Computed values

Crystal & Symmetry & System & Functional & Remark & Result & experiment \\
\hline
Ga$_4$Te$_2$SeS & P3m1 & $\mathrm{Si_{Ga}}$ center (site 4 of 4), 1 out of 16 & PBE+D3(BJ) & - & cell length a 3.897 angstrom; unit cell dimension c 16.13 angstrom; average of the 4 shortest interatomic distances from the doping site 2.544 angstrom; ΔV/V (per-atom volumes) -0.281 % & - \\
WNbSe$_2$Te$_2$ & P3m1 & $\mathrm{In_{W}}$ center, 1 out of 4 & rev-vdW-DF2 & - & cell length a 3.563 angstrom; unit cell dimension c 13.28 angstrom; average of the 6 shortest interatomic distances from the doping site 2.841 angstrom; ΔV/V (per-atom volumes) 3.133 % & - \\
PbBi2Sb2Te7 & P3m1 & Mg substituting for Sb (site 2 of 2), 1 in 6 & PBE+D3(BJ) & - & cell length a 4.341 angstrom; unit cell dimension c 23.58 angstrom; average of the 6 shortest interatomic distances from the doping site 2.977 angstrom; ΔV/V (per-atom volumes) -0.977 % & - \\
ZnTe & F-43m & Cd substituting for Zn, 1 in 16 & GGA-PBE & - & cell length a 6.206 angstrom; average of the 4 shortest interatomic distances from the doping site 2.826 angstrom; ΔV/V (per-atom volumes) 1.318 % & - \\
SnSi$_5$C$_6$ & P3m1 & $\mathrm{Ga_{Si}}$ center (site 5 of 5), 1 out of 20 & GGA-PBEsol & - & cell length a 3.158 angstrom; unit cell dimension c 15.65 angstrom; average of the 4 shortest interatomic distances from the doping site 2.014 angstrom; ΔV/V (per-atom volumes) 0.529 % & - \\
Al$_4$GaAs$_5$ & R3m & $\mathrm{Ge_{As}}$ center (site 2 of 5), 1 out of 15 & GGA-PBEsol & - & cell length a 4.022 angstrom; unit cell dimension c 49.39 angstrom; average of the 4 shortest interatomic distances from the doping site 2.458 angstrom; ΔV/V (per-atom volumes) 0.362 % & - \\
GaInHgTe$_4$ & I-4 & $\mathrm{Ge_{In}}$ center, 1 out of 5 & r²SCAN & - & cell length a 6.342 angstrom; unit cell dimension c 12.06 angstrom; average of the 4 shortest interatomic distances from the doping site 2.730 angstrom; ΔV/V (per-atom volumes) -0.600 % & - \\
Li2Ag3Au3 & P-6m2 & Ga substituting for Li (site 2 of 2), 16.7% Ga & GGA-PBEsol & - & cell length a 5.646 angstrom; unit cell dimension c 4.677 angstrom; average of the 12 shortest interatomic distances from the doping site 2.842 angstrom; ΔV/V (per-atom volumes) 0.425 % & - \\
L10 titanium aluminide & - & $\mathrm{Si_{Al}}$ center, 1 out of 16 & GGA-PBEsol & - & cell length a 2.790 angstrom; unit cell dimension c 4.019 angstrom; average of the 12 shortest interatomic distances from the doping site 2.771 angstrom; ΔV/V (per-atom volumes) -0.837 % & - \\
Sb2Se3 & Pnma & - & PBE+D3(BJ) & - & cell length a 11.70 angstrom; lattice parameter b 3.989 angstrom; unit cell dimension c 11.34 angstrom; density 6.032 g cm⁻³; avg. NN distance r$_{NN}$ 2.687 angstrom; mean spacing of neighbouring layers 5.848 angstrom & a = 11.77, b = 3.962, c = 11.62 Å (diffraction, on the paper's own axes), density = 5.81 g/cm³ (orthorhombic) \\
Si2GeSn & P-4m2 & under +2.4% of biaxial strain in the (001) plane & DFT-LDA & - & cell length a 4.144 angstrom; unit cell dimension c 5.618 angstrom & - \\
Sn$_2$Si$_3$GeN$_8$ & Pm & $\mathrm{Hf_{Sn}}$ center (site 1 of 2), 1 out of 4 & r²SCAN & - & cell length a 7.933 angstrom; lattice parameter b 3.083 angstrom; unit cell dimension c 8.070 angstrom; average of the 4 shortest interatomic distances from the doping site 1.996 angstrom; ΔV/V (per-atom volumes) 0.370 % & - \\
Mo$_2$WC$_3$ & P-6m2 & - & DFT-LDA & - & cell length a 2.879 angstrom; unit cell dimension c 8.394 angstrom & - \\
YSc2AlN4 & R3m & - & DFT-LDA & - & cell length a 3.149 angstrom; unit cell dimension c 30.61 angstrom; density 4.964 g cm⁻³; avg. NN distance r$_{NN}$ 2.196 angstrom; smallest interatomic separation 2.121 angstrom & - \\
Ni$_2$FeGe & P4/mmm & $\mathrm{Bi_{Ge}}$ center, 25% Bi doping & GGA-PBEsol & not the ground state & cell length a 3.609 angstrom; unit cell dimension c 3.625 angstrom; average of the 12 shortest interatomic distances from the doping site 2.633 angstrom; ΔV/V (per-atom volumes) 5.645 % & - \\
Zn$_2$STe & R3m & - & GGA-PBEsol & - & cell length a 4.049 angstrom; unit cell dimension c 19.87 angstrom & - \\
ZnHgCd$_2$Se$_4$ & P1 & $\mathrm{Al_{Hg}}$ center, 1 out of 4 & GGA-PBE & - & cell length a 4.302 angstrom; lattice parameter b 7.442 angstrom; unit cell dimension c 7.466 angstrom; average of the 4 shortest interatomic distances from the doping site 2.465 angstrom; ΔV/V (per-atom volumes) -0.456 % & - \\
selenium(IV) oxide & Pmc2$_1$ & - & PBE+D3(BJ) & - & cell length a 5.154 angstrom; lattice parameter b 4.552 angstrom; unit cell dimension c 7.542 angstrom & - \\
Sc$_2$LuN$_3$ & C2/m & $\mathrm{Ba_{Lu}}$ center, 1 out of 5 & GGA-PBE & - & cell length a 5.719 angstrom; lattice parameter b 9.949 angstrom; unit cell dimension c 3.302 angstrom; average of the 6 shortest interatomic distances from the doping site 2.544 angstrom; ΔV/V (per-atom volumes) 4.237 % & - \\
Ti & Fm-3m & - & GGA-PBEsol & - & cell length a 4.050 angstrom; density 4.787 g cm⁻³; avg. NN distance r$_{NN}$ 2.863 angstrom; average distance from Ti to its 12 nearest neighbors 2.863 angstrom & Ti (fcc, Fm-3m): a = 4.116 Å (film, nanostructure, nanocrystalline, ECR plasma sputtered on NaCl, X-ray and electron diffraction); Ti (hcp, P63/mmc): density = 4.506 g/cm³ (298 K) \\
WSeTe & P-3m1 & - & r2SCAN+D3(BJ) & - & cell length a 3.415 angstrom; unit cell dimension c 13.62 angstrom; density 9.426 g cm⁻³; avg. NN distance r$_{NN}$ 2.601 angstrom; mean spacing of neighbouring layers 6.812 angstrom & - \\
AlInPAs & P3m1 & $\mathrm{Ga_{Al}}$ center (site 1 of 3), 1 out of 9 & r²SCAN & - & cell length a 4.079 angstrom; unit cell dimension c 20.19 angstrom; average of the 4 shortest interatomic distances from the doping site 2.463 angstrom; ΔV/V (per-atom volumes) -0.097 % & - \\
Ge$_3$Si$_3$N$_8$ & R3 & $\mathrm{O_{N}}$ center (next to 3 Ge), 1 out of 16 & GGA-PBEsol & - & cell length a 9.435 angstrom; unit cell dimension c 5.766 angstrom; average of the 3 shortest interatomic distances from the doping site 1.885 angstrom; ΔV/V (per-atom volumes) 1.526 % & - \\
TaTi4C5 & R-3m & - & GGA-PBEsol & - & cell length a 3.066 angstrom; unit cell dimension c 37.37 angstrom & - \\
SnSi$_2$ & Cm & $\mathrm{C_{Sn}}$ center (site 1 of 4), 12.5% C doping & r²SCAN & - & cell length a 17.44 angstrom; lattice parameter b 4.027 angstrom; unit cell dimension c 8.077 angstrom; average of the 4 shortest interatomic distances from the doping site 2.133 angstrom; ΔV/V (per-atom volumes) -6.761 % & - \\
W$_2$STe$_3$ & P3m1 & $\mathrm{Sb_{S}}$ center, 1 out of 4 & rev-vdW-DF2 & - & cell length a 3.473 angstrom; unit cell dimension c 13.67 angstrom; average of the 3 shortest interatomic distances from the doping site 2.751 angstrom; ΔV/V (per-atom volumes) 1.998 % & - \\
Pt2S2SeTe & Pm & - & PBE+D3(BJ) & - & cell length a 4.753 angstrom; lattice parameter b 3.755 angstrom; unit cell dimension c 6.509 angstrom & - \\
MoVS4 & P-6m2 & Cr substituting for V, 1 in 4 & PBE+D3(BJ) & - & cell length a 3.132 angstrom; unit cell dimension c 11.77 angstrom; average of the 6 shortest interatomic distances from the doping site 2.309 angstrom; ΔV/V (per-atom volumes) -1.080 % & - \\
RuCoNiAl3 & P3m1 & Pd substituting for Ru, 25% Pd & GGA-PBE & - & cell length a 4.141 angstrom; unit cell dimension c 5.075 angstrom; average of the 8 shortest interatomic distances from the doping site 2.572 angstrom; ΔV/V (per-atom volumes) 0.817 % & - \\
sodium orthoantimonate & P-43n & - & r²SCAN & - & cell length a 6.196 angstrom & - \\
Hf3Ti3O & Cm & Zr substituting for Hf (site 2 of 2), 16.7% Zr & GGA-PBE & - & cell length a 5.417 angstrom; lattice parameter b 9.220 angstrom; unit cell dimension c 4.933 angstrom; average nearest-neighbor distance at the doped site 2.283 angstrom; ΔV/V (per-atom volumes) 0.420 % & - \\
PtTiSi & Pnma & - & GGA-PBEsol & - & cell length a 6.302 angstrom; lattice parameter b 3.780 angstrom; unit cell dimension c 7.326 angstrom & a = 6.336, b = 3.802, c = 7.337 Å (powder XRD, on the paper's own axes) \\